{"formula": "(11-20)-oriented ordered HgS0.2Se0.8 surface", "sg": "#160", "case": "4.3 Å film", "xc": "LDA", "electron affinity [eV]": 4.44}
{"formula": "moganite (SiO2)", "sg": "#15", "measured": "volume = 12.67 Å³/atom (298 K, diffraction)", "xc": "PBEsol", "volume [Å³/atom]": 13.0}